Simulation summary

With r²SCAN+rVV10, we obtain for TbB (No. 63) a density ρ of 7.71 g/cm³, an energy relative to competing phases of 6 meV/atom and a N(EF) of 0.62 per eV per atom.
Calculations on Lu2CaO4 (No. 63) with DFT-r2SCAN yield a density ρ of 8.08 g/cm³, an energy relative to competing phases of 44 meV/atom and a cohesion energy of 6.79 eV per atom. Experimentally, Lu2CaO4 (CaFe2O4 type, Pnma) has a density of 8.09 g/cm³ (single crystal, X-ray diffraction).
Calculations on BiSrLi (No. 62) with DFT-r2SCAN yield a density ρ of 5.79 g/cm³, an energy relative to competing phases of -77 meV/atom and a cohesion energy of 2.89 eV per atom.
With DFT-r2SCAN, we obtain for Ru4Ta11 (No. 136) a density ρ of 15.71 g/cm³, an energy relative to competing phases of 29 meV/atom, a cohesion energy of 7.76 eV per atom and a N(EF) of 0.56 per eV per atom.
With HSEsol, we obtain for MnHg3Ag8Ge4O16 (No. 44) a density ρ of 7.37 g/cm³ and an energy relative to competing phases of 91 meV/atom.
With r²SCAN+rVV10, we obtain for Ag3Tb2CsSe5 (No. 63) a density ρ of 6.78 g/cm³ and an energy relative to competing phases of -22 meV/atom.
With r²SCANh, we obtain for NbSc7Au8S16 (No. 12) a density ρ of 5.74 g/cm³ and an energy relative to competing phases of 54 meV/atom.
Calculations on ordered MgSn0.5Si0.5N2 (No. 121) with DFT-r2SCAN yield a density ρ of 4.33 g/cm³, an energy relative to competing phases of 74 meV/atom and a cohesion energy of 4.67 eV per atom.
With DFT-r2SCAN, we obtain for ReNb7Ba8O28 (No. 8) a density ρ of 4.48 g/cm³, an energy relative to competing phases of 114 meV/atom and a cohesion energy of 6.34 eV per atom.
Calculations on GaNi4Fe3 (No. 139) with DFT-r2SCAN yield a density ρ of 8.61 g/cm³, an energy relative to competing phases of 24 meV/atom, a cohesion energy of 4.58 eV per atom and a N(EF) of 0.51 per eV per atom.
Calculations on Cu3Ni2Li (No. 166) with DFT-r2SCAN yield a density ρ of 7.92 g/cm³, an energy relative to competing phases of 34 meV/atom, a cohesion energy of 3.75 eV per atom and a N(EF) of 0.48 per eV per atom.
With DFT-r2SCAN, we obtain for NiAsSe (P213) a density ρ of 7.08 g/cm³, an energy relative to competing phases of -12 meV/atom, a cohesion energy of 3.66 eV per atom and a N(EF) of 0.52 per eV per atom. Experimentally, NiAsSe (jolliffeite, Pa-3) has a density of 7.1 g/cm³.
With DFT-r2SCAN, we obtain for Rh2Ru (No. 38) a density ρ of 12.45 g/cm³, an energy relative to competing phases of 22 meV/atom, a cohesion energy of 5.71 eV per atom and a N(EF) of 0.92 per eV per atom.
Calculations on Sr4Al6WO16 (I-43m) with DFT-r2SCAN yield a density ρ of 3.65 g/cm³, an energy relative to competing phases of 22 meV/atom and a cohesion energy of 6.25 eV per atom.
Calculations on Ba4Te3 (I-43d) with DFT-r2SCAN yield a density ρ of 5.47 g/cm³, an energy relative to competing phases of 112 meV/atom, a cohesion energy of 3.84 eV per atom and a N(EF) of 0.66 per eV per atom.
With DFT-r2SCAN, we obtain for CuYAs2 (No. 129) (NM calculation) a density ρ of 6.71 g/cm³, a cohesion energy of 4.37 eV per atom and a N(EF) of 0.204 per eV per atom.
Calculations on MgCaS2 (No. 166) with DFT-r2SCAN yield a density ρ of 2.64 g/cm³, an energy relative to competing phases of 29 meV/atom and a cohesion energy of 4.46 eV per atom.
With DFT-r2SCAN, we obtain for Lu3Ag4Sn4 (Immm) a density ρ of 9.61 g/cm³, an energy relative to competing phases of 46 meV/atom, a cohesion energy of 3.81 eV per atom and a N(EF) of 0.23 per eV per atom.
With r²SCANh, we obtain for Ir7InBi8O32 (No. 1) a density ρ of 9.89 g/cm³ and an energy relative to competing phases of 53 meV/atom.
Calculations on Al3La (No. 221) with DFT-r2SCAN yield a density ρ of 4.17 g/cm³, an energy relative to competing phases of 187 meV/atom, a cohesion energy of 3.97 eV per atom and a N(EF) of 0.37 per eV per atom. As measured, Al3La (P63/mmc) has a density of 4.12 g/cm³ (X-ray density).
Calculations on SiSe (No. 62) with r²SCAN+D4 yield a density ρ of 4.05 g/cm³ and an energy relative to competing phases of 398 meV/atom.
With r²SCAN+rVV10, we obtain for GaLaOSe2 (No. 29) a density ρ of 5.87 g/cm³, an energy relative to competing phases of -19 meV/atom and a cohesion energy of 5.18 eV per atom.
With DFT-r2SCAN, we obtain for GaP a density ρ of 4.13 g/cm³, an energy relative to competing phases of -459 meV/atom and a cohesion energy of 3.64 eV per atom. Experiment gives it a density of 4130 kg/m³ (cubic -43m) and a cohesive energy of 3.61 eV per atom (with the zero-point energy taken out).
Calculations on PdCo2Te6 (No. 162) with r²SCAN+rVV10 yield a density ρ of 7.91 g/cm³, an energy relative to competing phases of 7 meV/atom, a cohesion energy of 3.51 eV per atom and a N(EF) of 0.45 per eV per atom.
Calculations on CoCu2LaBa2O7 (No. 46) with DFT-r2SCAN yield a density ρ of 6.29 g/cm³, an energy relative to competing phases of 3 meV/atom, a cohesion energy of 5.25 eV per atom and a N(EF) of 0.25 per eV per atom.
Calculations on Re3Se4Cl (No. 2) with r²SCAN+rVV10 yield a density ρ of 8.49 g/cm³, an energy relative to competing phases of -35 meV/atom and a cohesion energy of 5.09 eV per atom.
With r²SCAN+rVV10, we obtain for Cu2SnTe2Se (Imm2) a density ρ of 6.07 g/cm³, an energy relative to competing phases of 27 meV/atom, a cohesion energy of 3.44 eV per atom and a N(EF) of 0.15 per eV per atom.
Calculations on Ti2HfN3 (No. 71) with DFT-PBEsol yield a density ρ of 8.68 g/cm³, an energy relative to competing phases of 34 meV/atom and a N(EF) of 0.39 per eV per atom.
With DFT-r2SCAN, we obtain for CuCr2Se4 (Fd-3m) a density ρ of 5.75 g/cm³, an energy relative to competing phases of -39 meV/atom, a cohesion energy of 3.71 eV per atom and a N(EF) of 0.34 per eV per atom. In the lab, it shows a density of 5.818 g/cm³ (spinel, ceramic, X-ray density).
Calculations on BeRu2Nb (No. 225) with DFT-r2SCAN yield a density ρ of 9.34 g/cm³, an energy relative to competing phases of 69 meV/atom, a cohesion energy of 6.05 eV per atom and a N(EF) of 0.69 per eV per atom.
With r²SCAN0, we obtain for Hf7TiO16 (F-43m) (no spin) a density ρ of 10.03 g/cm³.
With DFT-r2SCAN, we obtain for Co3Mn2Si (No. 194) a density ρ of 7.16 g/cm³, an energy relative to competing phases of 119 meV/atom, a cohesion energy of 4.47 eV per atom and a N(EF) of 0.56 per eV per atom.